Rb3LaCl6 [R-3] by r²SCAN -> lattice constant a 8.235 Å, lattice constant c 19.53 Å
Sc2ZrCo3 [P-3m1], Ir substituting for Co (next to 4 Sc and 4 Zr), 1 in 18 by GGA-PBEsol -> lattice constant a 4.404 Å, lattice constant c 10.78 Å, mean distance from the doped site to its 8 nearest neighbours 2.745 Å, change in volume per atom 0.892 %
Al₃In₄P₅Sb₂ [Cm], As on the Sb site (next to 3 Al and 1 In), 1 in every 4 substituted by r²SCAN -> lattice constant a 18.02 Å, lattice constant b 4.147 Å, lattice constant c 10.19 Å, mean distance from the doped site to its 4 nearest neighbours 2.529 Å, change in volume per atom -1.785 %
NbCuAl2 [P4/mmm], Co substituting for Cu, 1 in 8 by GGA-PBEsol -> substitution energy 0.28 eV
Mo₂WTaS₈ [Pm], neutral Mo vacancy (site 1 of 2), periodic cell with 24 atoms by rVV10 -> density of states within about 0.4 eV of the Fermi level 0.463 states/eV per atom
Bi₂SrLi₄ [R3̄m], (112̄0) facet, 9.5-Å-thick slab by HSE -> mean distance to the nearest neighbour 2.844 Å, distance between the film's outermost nuclei 7.340 Å, shortest distance between two atoms 2.658 Å
beta-iron disilicide, Cr on the Fe site (site 2 of 2), 1 in every 8 substituted by r²SCAN -> substitution energy 1.25 eV
Hg₃STe₂ [Cm], neutral S vacancy, periodic cell with 36 atoms by r²SCAN -> mean outward shift of the defect site's first shell of neighbours -0.264 Å, largest shift of a host atom 1.245 Å
AmCl₃ (americium(III) chloride) [P6₃/m] by LDA (remark: doubtful) -> density of states within about 0.4 eV of the Fermi level 1.742 states/eV per atom, spin polarisation near the Fermi level 100 %
Co₆PdPt₅ [Immm] by PET-OMat-S (machine-learned potential) -> volume 13.4 Å³/atom
Ni₅Ir₄ [I4/mmm], (110) facet, 5.5-Å-thick slab by HSE -> theoretical band gap 0.00 eV
AlCuIrNb [F4̄3m], (110) facet, 8.7-Å-thick slab by WC -> work function 4.53 eV
Sn₃Ag₂Se₈ [C2/m], Al on the Sn site (site 2 of 2), 1 in every 6 substituted by rev-vdW-DF2 (remark: doubtful: it includes the strain energy of another functional's geometry) -> substitution energy -0.97 eV
Zn₃MgSi₂O₈ [Imm2], neutral Zn vacancy (4-fold site), periodic cell with 28 atoms by r²SCAN+D4 -> net spin moment of the cell 2 μB, largest spin moment on one atom 0.312 μB
Zr₃Hf₂S₇Se₃, Sn on the Hf site (next to 2 S and 4 Se) in a sheet, 1 in every 4 substituted by HSE12s -> theoretical widest gap near the Fermi level 1.328 eV, theoretical gap between filled and empty levels 1.328 eV
Bi6O8ICl [I4/mmm] by GGA-PBEsol -> formation energy -1.29 eV/atom
FeRuP₂ [Pmc2₁] by r²SCAN+rVV10 -> density of states within about 0.4 eV of the Fermi level 0.319 states/eV per atom, spin polarisation near the Fermi level -42.58 %, largest spin moment on one atom 0.483 μB
Zn₄Cu₄Li [I4/mmm] by HSE03 -> density of states within about 0.4 eV of the Fermi level 0.235 states/eV per atom
orthorhombic calcium ferrate(IV), (100) facet, 10.5-Å-thick slab by r²SCAN+rVV10 -> surface energy 1.24 J/m2
Al₃Ni₄Hf [R3̄m] by LDA -> density of states within about 0.4 eV of the Fermi level 0.527 states/eV per atom
IrSn4 [Ccce] by PET-MAD-S 1.6 (machine-learned potential) -> volume 23.2 Å³/atom; vs measured: IrSn4 (I41/acd): volume 22.66 Å³/atom (diffraction)
Al₂Ag₂SSe₃ [C2], (100) facet, 5.4-Å-thick slab by r²SCAN -> surface energy 0.82 J/m2
Zn₂MgSr [R3̄m], (112̄0) facet, 9.2-Å-thick slab by TASK -> density of states within about 0.2 eV of the Fermi level 0.469 states/eV per atom
Al₁₀Ag₅Cd [Imm2], intermediate pair configuration by LDA (remark: doubtful: it includes the strain energy of another functional's geometry) -> interaction energy of the pair (negative for attraction) -0.027 eV
La₂PTe [R3̄m] by r²SCAN -> lattice constant a 4.377 Å, lattice constant c 22.34 Å
Ga₂Ni₄ZrLa [P6̄m2] by GAM (remark: doubtful: it includes the strain energy of another functional's geometry) -> formation energy -0.42 eV/atom
orthorhombic magnesium silicon nitride, Au on the Si site, with 25% gold by LDA (remark: doubtful: the cells may differ in a second way, such as a distortion that only some of them made, so their differences needn't come from the stated change) -> net spin moment of the cell 0.343 μB, largest spin moment on one atom 0.080 μB
alpha-OsP4 [P21/c], (010) surface, 14.0 Å film by HSE -> surface energy 1.72 J/m2
CoNi5 [Cmmm], Pd substituting for Ni (site 2 of 3), 1 in 30 by PET-OMat-S (machine-learned potential) -> substitution energy 0.24 eV
Rb₂N₃I [P4/mbm] by GGA-PBEsol -> volume 25.7 Å³/atom
Mg₃Si₂, slab cut parallel to the (100) plane, thickness ≈ 8 Å, In substituted for the outermost Mg by PBEsol+D3(BJ) -> work function 3.88 eV
ZrGaSe [P4/nmm], (100) surface, 7.3 Å film by MACE-MPA-0 (machine-learned potential) -> surface energy 1.03 J/m2